{"compound": "NiYSb2", "space_group": "P4/nmm", "method": "r²SCAN+U", "bulk modulus [GPa]": 80}
{"compound": "SnGeSi8", "space_group": "I-4", "method": "r²SCAN+rVV10", "atomic volume [Å3/atom]": 21}
{"compound": "CsAsO3", "space_group": "Pbcm", "method": "r2SCAN", "ion-clamped dielectric constant (r²SCAN)": 2.87}
{"compound": "Sr4CuO8", "space_group": "Cc", "method": "r²SCAN+U+rVV10", "modulus of elasticity in shear [GPa]": 27, "Young's modulus (Y) [GPa]": 71}
{"compound": "PdPtCu", "space_group": "P3m1", "method": "r2SCAN", "net magnetization [μB/atom]": 0.0}
{"compound": "Zn2TaV3O12", "space_group": "P1", "method": "r2SCAN", "crystallographic density Dx [g cm⁻³]": 5.34, "cohesive energy per atom [eV atom⁻¹]": 5.70}
{"compound": "Au3Ag2Rb", "space_group": "P6/mmm", "method": "r2SCAN", "modulus of elasticity in shear [GPa]": 25, "Young's modulus (Y) [GPa]": 67}
{"compound": "IrCo2", "space_group": "P-3m1", "method": "r2SCAN", "net magnetization [μB/atom]": 0.0}
{"compound": "Ba2HfRuSiO3", "space_group": "P4/nmm", "method": "r2SCAN", "modulus of elasticity in shear [GPa]": 57, "Young's modulus (Y) [GPa]": 142}
{"compound": "V2ZnTeO8", "space_group": "P21/c", "method": "r²SCAN+U", "calculated energy band gap [eV]": 2.6}
{"compound": "Ta2Tl2O7", "space_group": "Imma", "method": "HSE06", "calculated energy band gap [eV]": 0.6}
{"compound": "Zr26Ba3Na6N39", "space_group": "P3", "system": "element: Na, temperature: 600, vacancies: 0", "method": "PET-MAD, by classical dynamics", "activation energy of sodium self-diffusion in the pristine crystal from universal-potential molecular dynamics [eV]": 0.38}
{"compound": "LuGeO3", "space_group": "P41212", "method": "r2SCAN", "atomic volume [Å3/atom]": 13}
{"compound": "Al2Zn2Se5", "space_group": "P21", "method": "r2SCAN", "crystallographic density Dx [g cm⁻³]": 4.44, "decomposition energy (negative if stable) [meV/atom]": 27, "cohesive energy per atom [eV atom⁻¹]": 3.46}
{"compound": "Ti8OsSi15O48", "space_group": "P1", "method": "r²SCANh", "calculated electronic band gap Eg with SOC included [eV]": 2.01, "crystallographic density Dx [g cm⁻³]": 3.48, "decomposition energy (negative if stable) [meV/atom]": 62}
{"compound": "AuAl", "space_group": "Pnma", "system": "interstitial H", "method": "r2SCAN", "M_tot(host cell + one H atom) − M_tot(host cell) [μB]": 0.00}
{"compound": "3R-TaS2", "method": "rev-vdW-DF2", "equilibrium crystal shape (ECS) elongation": 1, "flatness of the equilibrium crystal shape": 4.85, "fraction of the Wulff shape covered by the predominant {hkl} family [%]": 51, "average surface energy of the equilibrium crystal shape [J/m²]": 0.43, "5 nm particle formation energy [eV atom⁻¹]": -1.029, "Wulff crystal sphericity": 0.64}
{"compound": "Cu4S3(01-18) surface", "space_group": "R-3m", "method": "r2SCAN", "surface formation energy [J/m²]": 0.4}
{"compound": "Ac2TeSe", "space_group": "R-3m", "method": "r²SCAN+rVV10, for its lowest face", "E_surf [J/m²]": 0.64, "work function Φ [eV]": 2.33}
{"compound": "Mg4W13Ru12", "space_group": "I-43m", "system": "(100) surface", "method": "r2SCAN", "surface formation energy [J/m²]": 2.6}
{"compound": "Al2GaInP4", "space_group": "Pmn21", "method": "r2SCAN", "net magnetization [μB/atom]": 0.0}
{"compound": "Si2As2O7", "space_group": "P-1", "method": "r²SCAN+rVV10", "net magnetization [μB/atom]": 0.0}
{"compound": "Ta3LaO9", "space_group": "P21/m", "method": "r2SCAN", "average surface energy of the equilibrium crystal shape [J/m²]": 1.05, "fraction of the Wulff shape covered by the predominant {hkl} family [%]": 28, "flatness of the equilibrium crystal shape": 1.32, "equilibrium crystal shape (ECS) elongation": 1.07, "Wulff crystal sphericity": 0.88, "5 nm particle formation energy [eV atom⁻¹]": -3.197}
{"compound": "Zr3K2N4Te", "space_group": "P4/nmm", "system": "elements: metals", "method": "r2SCAN", "lowest formation energy of an AB + BA antisite defect pair [eV]": 0.97}
{"compound": "AlCo3Fe7Mn", "space_group": "Pmm2", "method": "r2SCAN", "largest local moment [μB]": 3.35, "saturation magnetic polarisation Js [T]": 0.00, "abs((N_↑ − N_↓)/(N_↑ + N_↓)) at EF [%]": 0.00, "ferromagnetic stabilization energy relative to the lowest competing magnetic order [meV per magnetic atom]": -10}
{"compound": "Al3Sc2Y3O12", "space_group": "Ia-3d", "method": "an estimate of Ce³⁺'s light (PBEsol ΔSCF and a learned potential's force constants)", "estimated Stokes shift of the Ce³⁺ emission [eV]": 0.24, "estimated PL linewidth of each Ce(III) doublet component at T = 300 K [meV]": 210}
{"compound": "CoFe4MnSb4", "space_group": "I-4", "method": "r2SCAN", "ΔEf [eV atom⁻¹]": 0.1}
{"compound": "CaNaSbO4", "space_group": "P4122", "method": "derived from HSE06, and from the study of self-trapping (r²SCAN, with the carrier's self-interaction removed)", "calculated band gap minus the self-trapped hole level depth [eV]": 2.22}
{"compound": "Ni3Nb", "space_group": "P63/mmc", "method": "r2SCAN", "net magnetization [μB/atom]": 0.0}
{"compound": "MgH2", "space_group": "Fm-3m", "method": "a search for surface states (r²SCAN, from the crystal's gap and with no slab)", "remark": "with no slab calculated", "surface band gap (semilocal DFT) [eV]": 0.00}
{"compound": "YErHoDyO6", "space_group": "Ibca", "method": "r2SCAN", "remark": "4f moments left out", "net magnetization [μB/atom]": 0.0}
{"compound": "HfThN2Te", "space_group": "I-4m2", "method": "r2SCAN", "crystallographic density Dx [g cm⁻³]": 9.11, "decomposition energy (negative if stable) [meV/atom]": 40, "cohesive energy per atom [eV atom⁻¹]": 6.67}